{"formula": "GaAl3N3P", "sg": "P3m1", "xc": "GGA-PBE", "remark": "without LO-TO splitting", "highest Γ-point phonon frequency [1/cm]": 717}
{"formula": "α-quartz silica", "case": "(0001) slab, 7.4 Å film", "lab value": "SiO2 (quartz, P3121): mean surface energy 0.78 J/m² (powder)", "xc": "GGA-PBEsol", "remark": "doubtful: it includes the strain energy of another functional's geometry", "specific surface energy [J/m2]": 2.3}
{"formula": "Zr5HfN6", "sg": "C2/m", "case": "(100) slab, 6.9 Å film", "xc": "PET-OMat-S (machine-learned potential)", "specific surface energy [J/m2]": 1.2}
{"formula": "PdPtGe2", "sg": "P21/m", "xc": "PET-OMat-S (machine-learned potential)", "heat of formation [eV atom⁻¹]": -0.5}
{"formula": "LaAlO3 (lanthanum aluminate)", "sg": "Imma", "case": "neutral vacant oxygen site (site 2 of 2), 40-atom cell, from the pure elements", "xc": "GGA-PBEsol", "E_form [eV]": 6.4}
{"formula": "MnGeCl6", "sg": "R3", "case": "nanosheet, 1 layer", "xc": "rev-vdW-DF2", "computed electronic band gap [eV]": 0.8}
{"formula": "WSeS (tungsten sulfoselenide)", "sg": "C2/m", "case": "nanosheet, 1 layer", "xc": "PBE+D3(BJ)", "electron affinity χ [eV]": 3.5}
{"formula": "rhombohedral germanium selenide", "case": "(11-20) slab, 15.7 Å film", "lab value": "GeSe (orthorhombic (GeS-type, Pnma)): ionisation energy 5.47 eV (photoemission)", "xc": "TPSS", "ionization potential [eV]": 4.8}
{"formula": "FeSb2 (iron diantimonide)", "case": "thin (010)-oriented layer, about 13 Å thick, with As for the outermost Sb", "xc": "GGA-PBEsol", "electronic DOS in a window of about ±0.2 eV centered on the Fermi energy [states/eV per atom]": 0.635, "spin polarisation near the Fermi level [%]": -11.02, "largest atomic spin magnetic moment [μ_B]": 0.955}
{"formula": "MoWO4", "sg": "Cm", "case": "nanosheet, 2 layers", "xc": "PBE+D3(BJ)", "electron affinity χ [eV]": 5.4}
{"formula": "LaP3O9 (lanthanum metaphosphate)", "sg": "C2221", "case": "substitutional nitrogen impurity at the oxygen site (site 4 of 5), 1 in 18", "xc": "HSE06@PBE", "remark": "doubtful: differences from other cells or methods may come from unequal k-meshes, smearings or other settings", "largest atomic spin magnetic moment [μ_B]": 0.282}
{"formula": "IrSi2", "case": "(111) film, about 10 Å thick, with Ge for the outermost Si", "xc": "r²SCAN", "electronic DOS in a window of about ±0.2 eV centered on the Fermi energy [states/eV per atom]": 0.444}
{"formula": "Mg2AsI", "sg": "R3m", "case": "(11-20) slab, 4.5 Å film", "xc": "GGA-PBE", "specific surface energy [J/m2]": 0.3}
{"formula": "AuScGe", "sg": "P4/nmm", "lab value": "AuScGe (P63mc): volume 18.34 Å³/atom (diffraction)", "xc": "PET-OMAD-S (machine-learned potential)", "cell volume per atom [Å³ per atom]": 21}
{"formula": "ZrTiO4", "sg": "I41/a", "case": "(001) surface, 10.4 Å film", "xc": "GGA-PBEsol", "electron affinity χ [eV]": 4.3}
{"formula": "alpha-tin monosulfide", "sg": "Pnma", "lab value": "formation enthalpy -100 kJ/mol (298 K)", "xc": "LAK", "remark": "doubtful: it includes the strain energy of another functional's geometry", "heat of formation [eV atom⁻¹]": -0.5}